According to SevenNet-l3i5 (machine-learned potential), Li2CaOSe (space group P4/mmm) has a volume of 15.8 A^3/atom.

According to PET-OMat-S (machine-learned potential), CsYTe2 (space group P-3m1) has a volume of 40.5 A^3/atom.

At the SOGGA level, stannite Cu2CdSnSe4 (space group I-42m) shows a volume of 23.8 A^3/atom. In experiments on Cu2CdSnSe4 (I-42m), the volume is 24.26 Å³/atom (diffraction).

At the r2SCAN+D3(BJ)-ATM level, spinel MgV2O4 (space group Fd-3m) (+3% biaxial strain in the (001) plane) (remark: not the ground state) shows a volume of 10.5 A^3/atom. In experiments on unstrained MgV2O4 (Fd-3m), the volume is 10.66 Å³/atom (diffraction).

At the r²SCAN level, CaMg3C4N8 (space group R-3m) shows a volume of 11.7 A^3/atom.

At the PET-OMat-S (machine-learned potential) level, Ag10InSn (space group C2/m) (+3% biaxial strain in the (001) plane) shows a volume of 18.9 A^3/atom.

At the LDA level, chalcopyrite ZnGeAs2 (space group I-42d) shows a volume of 21.8 A^3/atom. As measured, ZnGeAs2 (I-42d) has a volume of 22.40 Å³/atom (diffraction).

According to MACE-MPA-0+D3(BJ) (machine-learned potential), BaSr2Ga4O9 (space group R32) has a volume of 12.5 A^3/atom.